When HgTa₂S₆ [C2/m] is calculated with DFT (r2SCAN), the V/N is 20.4 A^3/atom.

We ran DFT (r2SCAN) on CoPtBe₂ [Fm-3m] and found that its V/N is 9.9 A^3/atom.

When Tl2ThF6 [Pccm] is calculated with DFT (r2SCAN), the V/N is 23.5 A^3/atom.

We ran r2SCAN+rVV10 on CsAuCl₆ [R-3m] and found that its V/N is 28.5 A^3/atom.

We ran r2SCANh on Ra₂TiPoO₆ [Fm-3m] and found that its V/N is 15.1 A^3/atom.

When VCl₂ [Fd-3m] is calculated with r2SCAN+U+rVV10, the V/N is 21.7 A^3/atom.

We ran DFT (r2SCAN) on NaGaH₄ [I4₁/a] and found that its V/N is 11.7 A^3/atom. Experimentally, NaGaH4 (Cmcm) has a volume of 13.32 Å³/atom (diffraction).

When SrAuO2I [Cmcm] is calculated with hybrid DFT (HSE06), the V/N is 23.2 A^3/atom.

When Li₂La₂Ge₃ [Cmcm] is calculated with DFT (r2SCAN), the V/N is 21.8 A^3/atom. Experimentally, Li2La2Ge3 (Cmcm) has a volume of 21.55 Å³/atom (200 K, diffraction).

We ran DFT (r2SCAN) on LiAg2VS4 [I-4] and found that its V/N is 21.5 A^3/atom.

When ClO2F [P212121] is calculated with r2SCAN+rVV10, the V/N is 14.8 A^3/atom.

We ran DFT (r2SCAN) on Rb3VO4 [P-421c] and found that its V/N is 20.1 A^3/atom.

We ran DFT (r2SCAN) on Ba2AuP [R-3m] and found that its V/N is 36.8 A^3/atom.

We ran DFT (PBE) on ZnSO₄ [I-4] and found that its V/N is 16.0 A^3/atom. Measurements on ZnSO4 (Pnma) find a volume of 11.48 Å³/atom (diffraction).

We ran HSEsol on Tl₃InCl₆ [P312] and found that its V/N is 34.5 A^3/atom.

We ran DFT (r2SCAN) on Sc(OH)₂Br [P2₁/m] and found that its V/N is 11.6 A^3/atom.

When CaOs₂Si₂ [I4/mmm] is calculated with r2SCAN+rVV10, the V/N is 16.8 A^3/atom.

When SrNi₃ [R-3m] is calculated with DFT (r2SCAN), the V/N is 15.4 A^3/atom.

When SrZn2 [P4332] is calculated with DFT (r2SCAN), the V/N is 25.1 A^3/atom. Experiment gives SrZn2 (Imma) a volume of 24.28 Å³/atom (diffraction).

When K₂FeSbSe₄ [P-1] is calculated with r2SCAN+rVV10, the V/N is 29.6 A^3/atom.

We ran DFT (r2SCAN) on MoO(PO₄) [P4/n] and found that its V/N is 11.8 A^3/atom. When MoO(PO4) (Cc) is measured, the volume is 12.23 Å³/atom (300 K, diffraction).

We ran DFT (r2SCAN) on Lu3NiPd2Ga3 [P-62m] and found that its V/N is 18.0 A^3/atom.

When ZrCl2 [R3m] is calculated with DFT (PBE), the V/N is 25.3 A^3/atom. Measurements on it find a volume of 21.33 Å³/atom (diffraction).

We ran DFT (r2SCAN) on NaLi₃Pt₂Bi₂ [Pmm2] and found that its V/N is 18.1 A^3/atom.

We ran DFT (r2SCAN) on Lu₃InN₄ [Pm-3m] and found that its V/N is 13.2 A^3/atom.

We ran DFT (r2SCAN) on CoNi₄Ga₆ [P4/mmm] and found that its V/N is 12.7 A^3/atom.

When Hf₂OsPtSb₂ [I-42d] is calculated with rev-vdW-DF2, the V/N is 21.2 A^3/atom.

We ran DFT (r2SCAN) on SrSn [Cmcm] and found that its V/N is 34.9 A^3/atom. Experiment gives it a volume of 34.25 Å³/atom (diffraction).

When KYMgTe₃ [Cmcm] is calculated with DFT (r2SCAN), the V/N is 35.0 A^3/atom.

We ran DFT (r2SCAN) on Sc7Co2Te2 [Imm2] (no spin) and found that its V/N is 21.3 A^3/atom.

When Mg4Ni2SiO8 [I4/mmm] is calculated with hybrid DFT (HSE06), the V/N is 9.5 A^3/atom.

We ran DFT (PBEsol) on AcSnN [C2/m] and found that its V/N is 24.0 A^3/atom.